DFT results

According to r2SCAN+rVV10, Zr2WSe7 (P1) has a magnetic moment of 0.00 μB per atom. According to DFT-r2SCAN, TiRu3B2 (Cmc21) has a magnetic moment of 0.00 μB per atom. According to r2SCAN+U+rVV10, K2AgCuF6 (P21/c) has a calculated density of 4.20 g/cm^3 and a ΔE vs. competing phases of 6 meV/atom. At the DFT-r2SCAN level, the Mo3Cr (214) surface (P4/nmm, #129) shows a surface energy per unit area of 2.98 J/m2. According to DFT-r2SCAN, Ca2Y2O5 (C2/m, #12) has a formation enthalpy of -3.49 eV/atom. According to DFT-r2SCAN, Ti4MnC3 (P63/mmc) has a calculated density of 4.87 g/cm^3, a ΔE vs. competing phases of 61 meV/atom, a cohesive energy per atom of 6.37 eV/atom and a DOS(E_F) of 0.41 per eV per atom. According to DFT-r2SCAN, PtCu22Au4 (F-43m, #216) has a cell volume per atom of 12.7 A^3/atom. According to DFT-r2SCAN, Fe2RuGe7 (I4/mmm, #139) has a calculated density of 7.87 g/cm^3, a ΔE vs. competing phases of 178 meV/atom, a cohesive energy per atom of 4.20 eV/atom and a DOS(E_F) of 0.40 per eV per atom. According to DFT-r2SCAN, Hf3Si5 (Cmcm, #63) has a cell volume per atom of 16.4 A^3/atom. According to DFT-r2SCAN, CuZr2N3 (R-3m) has a magnetic moment of 0.00 μB per atom. According to r2SCAN+rVV10, Hf6O12(O2) (P-1, #2) has a cell volume per atom of 12.0 A^3/atom. At the DFT-r2SCAN level, Ba2WPN5 (Pm, #6) shows a formation enthalpy of -0.99 eV/atom. At the r2SCAN+rVV10 level, ZrNb2O7 (C2/c, #15) shows a formation enthalpy of -3.17 eV/atom. At the DFT-r2SCAN level, Hf3B (Pmn21, #31) shows a calculated density of 12.86 g/cm^3, a ΔE vs. competing phases of 7 meV/atom, a cohesive energy per atom of 6.71 eV/atom and a DOS(E_F) of 0.40 per eV per atom. According to r2SCAN+U, YFeSc2O6 (P-1, #2) has a magnetic moment of 0.00 μB per atom. According to DFT-r2SCAN, Ni2Pd3 (R-3m, #166) has a formation enthalpy of 0.01 eV/atom. At the r2SCAN+rVV10 level, TiP (P63/mmc, #194) shows a magnetic moment of 0.00 μB per atom. At the DFT-r2SCAN level, Be2GeON2 (P21, #4) shows a cell volume per atom of 8.5 A^3/atom. At the DFT-r2SCAN level, AlPO4 (P21/c, #14) shows a cell volume per atom of 12.7 A^3/atom. As measured, AlPO4 (P3221) has a volume of 12.88 Å³/atom (298 K, diffraction). According to r2SCAN+rVV10, Co3Sn3As4 (P21/c, #14) has a cell volume per atom of 18.1 A^3/atom. According to DFT-PBEsol, LuFeC2 (Amm2, #38) has a bulk modulus B_0 of 185 GPa. At the DFT-HSE06 level, Zn2NCl (Pna21, #33) shows a formation enthalpy of -0.56 eV/atom. According to DFT-r2SCAN, MgAl2GeO6 (R-3) has a formation enthalpy of -2.77 eV/atom. At the r2SCAN+rVV10 level, ScZrS2 (P63/mmc, #194) shows a formation enthalpy of -1.96 eV/atom.